DFT results

crystal & space group & system & method & volume per atom [Å3/atom] & measured \\
\hline
GaYSb2 (gallium yttrium antimonide) & P3m1, #156 & - & DFT (LDA) & 33.2 & - \\
matlockite (PbFCl) & P4/nmm & at 4 GPa & PET-OMat-S (machine-learned potential) & 19.7 & PbFCl (P4/nmm) at ambient pressure: volume = 20.32 Å³/atom (diffraction) \\
Zn2AsI & R3m, #160 & - & WC & 26.7 & - \\
PbSbAsO6 & P-31c, #163 & (0001)-plane biaxial strain: +1.2% & DFT (PBEsol) & 13.9 & - \\
ordered Cd0.25Mg0.75O & P3m1, #156 & - & MACE-MPA-0 (machine-learned potential) & 13.3 & - \\
RuCo3Si4 (ruthenium cobalt silicide) & R3, #146 & - & DFT (PBEsol) & 11.2 & - \\
PbGe4Se3Te2 & R3m & +2.4% biaxial strain in the (0001) plane & DFT (PBEsol) & 25.4 & - \\
TiMoN2 & P-3m1 & - & PET-MAD-S 1.6 (machine-learned potential) & 9.9 & - \\
intermetallic TaAg & P4/nmm, #129 & - & PET-OMAD-S (machine-learned potential) & 17.2 & - \\
SiO2 & Pna21 & +1.2% uniaxial strain along [010] & Vashishta (force field) & 14.2 & unstrained SiO2 (P3221): volume = 12.54 Å³/atom (diffraction) \\
intermetallic TaCu & C2/m, #12 & uniaxial [100] strain of -0.5% & PET-OMat-S (machine-learned potential) & 15.4 & - \\
HfWMo2N4 (hafnium tungsten molybdenum nitride) & P2/m, #10 & - & PET-MAD-S 1.6 (machine-learned potential) & 10.5 & - \\
Ti4MoC2N3 & R3m, #160 & - & PET-MAD-S 1.6 (machine-learned potential) & 9.9 & - \\
ordered Cd0.5Zn0.5Te & P-4m2, #115 & (001)-plane biaxial strain: -2% & revTPSS & 30.9 & - \\
intermetallic NbRuCo2 & P4/mmm, #123 & - & PET-OMat-S (machine-learned potential) & 13.0 & - \\
intermetallic MgYAuPb & F-43m, #216 & (001)-plane biaxial strain: +2% & SevenNet-0 (machine-learned potential) & 23.8 & - \\
ordered Ge0.25Si0.75O2 & Immm, #71 & (001)-plane biaxial strain: -0.75% & DFT (PBEsol) & 8.1 & - \\
rock-salt ScS & Fm-3m, #225 & - & PET-OMat-S (machine-learned potential) & 17.8 & volume = 17.23 Å³/atom (diffraction) \\
MoPt2-type VPt2 & - & - & DFT (PBE) & 14.7 & volume = 14.39 Å³/atom (diffraction) \\
In4GaSb5 & Cm & - & PET-OMat-S (machine-learned potential) & 35.2 & - \\
W6CdSiSe6 & P-6, #174 & - & GFN1-xTB (tight binding) & 20.3 & - \\
In2Ga2N3Sb & P3m1 & - & GFN1-xTB (tight binding) & 16.4 & - \\
NiAs2O6 & P-31m, #162 & - & r2SCAN+rVV10 & 9.6 & - \\
SmCo2Ge2 (samarium cobalt germanide) & I4/mmm, #139 & (001)-plane biaxial strain: -1.6% & MACE-MPA-0 (machine-learned potential) & 16.1 & - \\